Simulation summary

Compound  Symmetry  Case  Functional  Remark  Result  experiment
VNiSi  F-43m  on the lattice of TaNiSi  PBEsol  -  magnetic moment 0.3 Bohr magnetons per atom  -
spinel hafnium(IV) nitride  -  -  HSE06@PBE  -  calculated minimum direct band gap 2.185 eV  Hf3N4 (I-43d): band gap = 2.05 eV (soft X-ray absorption and emission spectroscopy)
barium disulfide  Cmmm  -  LDA  doubtful: it includes the strain energy of another functional's geometry  ΔE (vs. I4/mmm phase) -3.73 meV per atom  -
YSc3AlN5  Imm2  +2.4% biaxial strain in the (010) plane  MACE-MPA-0 (machine-learned potential)  -  strain-induced change in total energy 15.89 meV per atom; direction-averaged in-plane stress σip (positive for tension) 8.694 GPa  -
CoAgCu2  R-3m  -  PET-OMat-S (machine-learned potential)  -  lowest zone-centre optic mode frequency (negative when imaginary) 59.36 cm^-1  -
NiFe  P-6m2  -2.4% uniaxial strain along [1-100], other dimensions held  LDA  -  electronic density of states near the Fermi level (within about 0.2 eV) 1.098 states/eV per atom; average band velocity magnitude at EF 2.995 10⁵ m/s; spin polarization near the Fermi level -24.52 %; largest atomic spin magnetic moment 2.150 μB  unstrained Fe0.5Ni0.5 (alloy, Fm-3m): ordered moment = 2.6 μB (for Fe, neutron diffraction and magnetometry)
CaAl2SnO6  R32  at 10 GPa  r2SCAN  -  ΔV/V -4.747 %  -
MnRuP2  P2_1/m  -3% biaxial strain in the (100) plane  rev-vdW-DF2  -  electronic density of states near the Fermi level (within about 0.2 eV) 0.409 states/eV per atom; strain-induced change in total energy 28.50 meV per atom; direction-averaged in-plane stress σip (positive for tension) -12.97 GPa  -
TiRh3  Pm-3m  -  PBE  without LO-TO splitting  highest phonon wavenumber at q = 0 (without LO–TO splitting) 217 cm^-1  -
W2Mo2Se3Te5  Pm  +1% uniaxial strain along [010]  rev-vdW-DF2  -  volume 25 Å³/atom  -
FeAlNAs  P3m1  -  PBE  not the ground state  electronic density of states near the Fermi level (within about 0.2 eV) 0.822 states/eV per atom; average band velocity magnitude at EF 3.000 10⁵ m/s; spin polarization near the Fermi level -48.06 %; largest atomic spin magnetic moment 3.193 μB  -
2H-gold  -  -  PBEsol  -  electronic density of states near the Fermi level (within about 0.2 eV) 0.314 states/eV per atom; average band velocity magnitude at EF 12.67 10⁵ m/s  -
Li2ScTiRh4  R-3m  -  PBE  -  volume 14 Å³/atom  -
Al2PAs  P3m1  -2.4% uniaxial strain along [0001]  PBEsol  -  strain-induced change in total energy 5.632 meV per atom; uniaxial stress σ (positive in tension) -3.421 GPa  -
Sr2HfTiO6  Amm2  +3% biaxial strain in the (100) plane  r2SCAN  -  volume 14 Å³/atom  -
KLiPbN2  P-4m2  -  PBE  -  C44 7.15 GPa  -
zinc telluride  P6_3mc  +1.5% uniaxial strain along [11-20]  MACE-MPA-0 (machine-learned potential)  -  strain-induced change in total energy 1.150 meV per atom; uniaxial stress σ (positive in tension) 0.820 GPa  -
tetragonal PbTiO3  P4mm  -2.4% biaxial strain in the (110) plane  PBE  -  harmonic mean of the directional hole effective masses 0.545 m_0; strain-induced change in total energy 8.954 meV per atom; direction-averaged in-plane stress σip (positive for tension) -4.280 GPa  -
titanium trifluoride  -  2D form, +2% biaxial strain in its plane  HSEsol  -  calculated band gap 2.7 eV  -
CaPbZrTiO6  Pm  +2% biaxial strain in the (010) plane  PBEsol  doubtful  harmonic mean of the directional hole effective masses 1.828 m_0  -
Cr2HfAlN4  P2/m  -  PET-OMat-S (machine-learned potential)  without LO-TO splitting  highest phonon wavenumber at q = 0 (without LO–TO splitting) 681 cm^-1  -
silver(II) oxide  P4_2/mmc  -  PBEsol  -  a-axis length 3.227 Å; cell length c 5.477 Å; calculated density 7.214 g/cm3; average nearest-neighbour interatomic distance 2.116 Å  AgO (P21/c): density = 7.44 g/cm³ (293 K)
Sb4TeSe  P-3m1  +2.25% uniaxial strain along [0001]  PBEsol  doubtful  electronic density of states near the Fermi level (within about 0.4 eV) 0.432 states/eV per atom  -
CrHI  P6_3/mmc  -  SevenNet-0 (machine-learned potential)  -  GH 21.22 GPa; VRH-averaged elastic modulus E 51.87 GPa; C11 88.79 GPa; C12 71.44 GPa; C13 -44.75 GPa; C33 144.7 GPa  -
Al4PAs3  Pmm2  -  PBEsol  -  CBM effective mass 0.30 m_0  -
YGa3O6  R3  -3% biaxial strain in the (0001) plane  r2SCAN+D3(BJ)-ATM  -  volume 10 Å³/atom  -
TmMn6Ge6  P6/mmm  -  PBE  -  formation energy per atom -0.3 eV atom⁻¹  -
germanium monosulfide  -  2D form  PBEsol  -  ionization energy 4.6 eV  -
Ga2PAs  C2  -  HSE06  -  calculated band gap 1.8 eV  Ga2PAs (alloy, F-43m): band gap = 2.0 eV (300 K)
NbWS4  Cm  -  r2SCAN+D3(BJ)  -  calculated band gap 0.0 eV  -
Sc4IrCuAl2  R-3m  +1% biaxial strain in the (0001) plane  PBE  -  lattice strain perpendicular to the (0001) planes -0.471 %  -
Hf3SnO8  I2_12_12_1  -  PBEsol  -  formation energy per atom -3.2 eV atom⁻¹  -